Computed values

Eu2FeH6 in Fm-3m (-1% (001) biaxial strain) was studied in HSE06, where its largest atomic spin magnetic moment equals 6.871 μB, its strain energy equals 0.911 meV atom⁻¹ and its half-trace of the in-plane stress tensor (compression negative) equals -1.365 GPa.
defect chalcopyrite cobalt thiogallate was studied in HISS, where its largest atomic spin magnetic moment equals 2.637 μB.
TaV2MoO6 in R3 (at 7.5 gigapascals) was studied in HSE06 (remark: doubtful), where its largest atomic spin magnetic moment equals 2.476 μB.
Within optB86b-vdW, RbCeS2 in R-3m is found to have a largest atomic spin magnetic moment of 0.955 μB.
SrRuTeO6 in P312 (at 5 gigapascals) was studied in r2SCAN+D3(BJ), where its largest atomic spin magnetic moment equals 1.284 μB.
Within PBEsol, InGaAlVAs4 in Pm (+2.4% uniaxial strain along [100]) is found to have a largest atomic spin magnetic moment of 1.778 μB, a strain energy of 2.879 meV atom⁻¹ and a σ (uniaxial, tension positive) of 1.662 GPa.
Within EV93, NiZrF6 in R-3m (with the lattice vectors of PdZrF6) is found to have a largest atomic spin magnetic moment of 1.780 μB.
Within HLE17, Sr2MnZnO2S2 in Cm is found to have a largest atomic spin magnetic moment of 4.433 μB.
Within HISS, CrTiSiC3 in P3m1 is found to have a largest atomic spin magnetic moment of 2.257 μB.
cesium hexafluoroosmate(V) in R-3m was studied in optB86b-vdW, where its largest atomic spin magnetic moment equals 2.174 μB.
cobalt hexafluorozirconate in R-3 was studied in PBEsol, where its largest atomic spin magnetic moment equals 2.649 μB.
PrPt5 in Cmmm was studied in PBEsol, where its largest atomic spin magnetic moment equals 1.856 μB.
alpha-O in C2/m was studied in LDA, where its largest atomic spin magnetic moment equals 0.805 μB.
Within PBEsol, InMnVCl6 in P312 (remark: doubtful) is found to have a largest atomic spin magnetic moment of 4.344 μB.
Within r²SCAN, SmAs2O4Br in P4/mmm is found to have a largest atomic spin magnetic moment of 4.933 μB.
MnSc2S2Se2 in P1 was studied in LDA, where its largest atomic spin magnetic moment equals 4.394 μB.
Experiment gives unstrained BiFeO3 (R3c) an ordered moment of 3.8 μB (for Fe, approximate). Within PBEsol+U, rhombohedral bismuth ferrite in R3c (-1.5% uniaxial deformation along [0001], cell otherwise fixed) is found to have a largest atomic spin magnetic moment of 4.267 μB.
Within HSE06, NaCeS2 in R-3m is found to have a largest atomic spin magnetic moment of 0.982 μB.
CuAgMnSiTe4 in I-4 (with the lattice vectors of CuAgHgSiTe4) was studied in HSE06, where its largest atomic spin magnetic moment equals 4.675 μB.
Within PBEsol, ZrMn2O6 in P-31m (remark: not the ground state) is found to have a largest atomic spin magnetic moment of 2.490 μB.
Within HSE06+D3(BJ), VN2F4 in P-1 is found to have a largest atomic spin magnetic moment of 0.824 μB.
In the lab, unstrained YCrO3 (Pnma) shows an ordered moment of 2.96 μB (for Cr, 4.2 K). YCrO3 in R-3c (on the lattice of LaCrO3) was studied in r²SCAN, where its largest atomic spin magnetic moment equals 2.442 μB.
Measurements on unstrained FeC2N2S2 (C2/m) find an ordered moment of 4.95 μB (for Fe, 10 K, neutron powder diffraction). FeC2N2S2 in C2/m (+0.75% [100] uniaxial strain) was studied in HISS (remark: not the ground state), where its largest atomic spin magnetic moment equals 3.500 μB.
HfVF6 in Fm-3m (with the lattice vectors of HfNbF6) was studied in r²SCAN, where its largest atomic spin magnetic moment equals 2.486 μB.
GdTaO4 in P2/c (-1% biaxial strain in the (001) plane) was studied in PBEsol, where its largest atomic spin magnetic moment equals 6.870 μB, its strain energy equals 2.159 meV atom⁻¹ and its half-trace of the in-plane stress tensor (compression negative) equals -2.804 GPa.
Within LAK, Li3RhO4 in Cmmm (remark: not the ground state) is found to have a largest atomic spin magnetic moment of 1.016 μB.
Within HSE06, Ra2LaOsO6 in Fm-3m (remark: not the ground state) is found to have a largest atomic spin magnetic moment of 1.688 μB.
Within r2SCAN+rVV10, MnPtBr6 in R-3 is found to have a largest atomic spin magnetic moment of 4.480 μB.
NiAlF6 in C2/m (with the lattice vectors of PtAlF6) was studied in rVV10, where its largest atomic spin magnetic moment equals 0.871 μB.
vanadium disulfide in Pa-3 was studied in HSE06, where its largest atomic spin magnetic moment equals 2.555 μB.
NaMoTl2F6 in Fm-3m (+1% (111) biaxial strain) was studied in r2SCAN+rVV10, where its largest atomic spin magnetic moment equals 1.957 μB, its strain energy equals 0.675 meV atom⁻¹ and its half-trace of the in-plane stress tensor (compression negative) equals 0.690 GPa.
MnCd3O4 in Pmmm was studied in HSE06 (remark: not the ground state), where its largest atomic spin magnetic moment equals 4.499 μB.